At the DFT (r2SCAN) level, Ge1 O4 Ti1 in F-43m shows a density of 2.253 g/cm³, a mean distance to the nearest neighbour of 1.746 Å, a lattice constant a of 8.162 Å and a mean distance from the Ti site to its 4 nearest neighbours of 1.799 Å. At the DFT (LDA) level, AgCuPdSn in F-43m shows a formation energy of -0.2 eV/atom. According to DFT (PBEsol), Fe3 In1 O6 in R3 has a magnetic moment of 0.5 μB/atom. At the DFT (r2SCAN) level, Ge4Si in R-3m shows a shear modulus (Hill average) of 58.81 GPa, a Young's modulus (Hill average) of 140.5 GPa, an elastic constant C11 of 162.9 GPa, an elastic constant C12 of 38.36 GPa and an elastic constant C13 of 28.99 GPa. According to DFT (PBE), Co3 Ru1 Si8 in C2/m (5 GPa) has a longest distance from Ru to its first shell of neighbours of 2.446 Å and a change in volume of -2.619 %. At the DFT (PBEsol) level, Pb6 S5 Se1 in C2/m shows a calculated band gap of 0.2 eV. According to DFT (PBEsol), HfO2 (hafnium oxide) in P42/nmc (+1.5% equibiaxial strain in (001)) (remark: doubtful) has a hole mass (harmonic mean over directions) of 1.504 m_e and an energy relative to the unstrained cell of 8.645 meV/atom. According to DFT (PBEsol), CsAu (cesium auride) in Pm-3m has a density of 7.504 g/cm³, a mean distance to the nearest neighbour of 3.619 Å, a lattice constant a of 4.179 Å and a mean distance from the Cs site to its 8 nearest neighbours of 3.619 Å. As measured, it has a density of 7.065 g/cm³ (CsCl type) and a = 4.262 Å (CsCl type). According to DFT (r2SCAN), KCrO2 in R-3m (remark: not the ground state) has a volume of 12 Å³/atom. Measurements on it find a volume of 11.97 Å³/atom (diffraction). At the DFT (PBE) level, As2 B1 In1 in R3m shows a formation energy of 0.3 eV/atom. At the DFT (PBEsol) level, Fe2 Mn1 Ni5 in C222 (+2% equibiaxial strain in (001)) shows a volume of 11 Å³/atom. According to DFT (LDA), a two-dimensional structure of InI (indium(I) iodide) has a hole mass (harmonic mean over directions) of 0.237 m_e and a mean in-plane Young's modulus of the sheet of 16.01 N/m.